TiAu4Zn3 in I41/amd / PBEsol / volume: 15.7 A^3/atom
orthorhombic SiS2 in Ibam / HSE06+D3 / volume: 26.1 A^3/atom; vs experimental value: volume 24.96 Å³/atom (diffraction)
Mg2TaO3 in C2/m / PBEsol (remark: doubtful: it relaxed to a cell whose proportions differ from the given one's by over 8%) / volume: 9.9 A^3/atom
GeI3 in R-3, (10-10)-plane biaxial strain: +1.5% / PBEsol+D3 / volume: 39.6 A^3/atom
K3Ba6Bi2SbO3 in C2/m / PBEsol / volume: 30.1 A^3/atom
Al2O3 in Pbca / PET-OMat-S (machine-learned potential) / volume: 8.7 A^3/atom; vs experimental value: Al2O3 (R-3c): volume 8.48 Å³/atom (diffraction)
cubic FeF3 in Pm-3m, ↑↑ spin arrangement / OFR2 / volume: 14.3 A^3/atom; vs experimental value: FeF3 (R-3c): volume 12.98 Å³/atom (diffraction)
Cu2AlIn5P4S4 in I-42m / r2SCAN / volume: 22.7 A^3/atom
BaPrAlO4 in Fmm2 / r2SCAN (remark: doubtful: the cell isn't fully relaxed) / volume: 13.3 A^3/atom
HfMn2As2 in I4/mmm, +1% biaxial strain in the (110) plane / r²SCAN+SOC / volume: 14.9 A^3/atom
Pb6SSeTe4 in Cm, -2% biaxial strain in the (100) plane / MACE-MPA-0 (machine-learned potential) / volume: 32.2 A^3/atom
Cu4MgHgSn2Se4Te4 in Amm2 / PET-OMat-S (machine-learned potential) / volume: 27.9 A^3/atom
SrLaCu2Ge12 in I4/mmm, (100)-plane biaxial strain: +1% / PBEsol / volume: 20.1 A^3/atom
TaPt6Sn in P4/mmm / SCAN+rVV10 / volume: 15.5 A^3/atom
Cd3ZnSSe3 in P3m1, +0.75% uniaxial strain along [1-100] / Stillinger-Weber (force field) / volume: 25.6 A^3/atom
C8H26In2N4 in P-1 / rVV10 / volume: 8.9 A^3/atom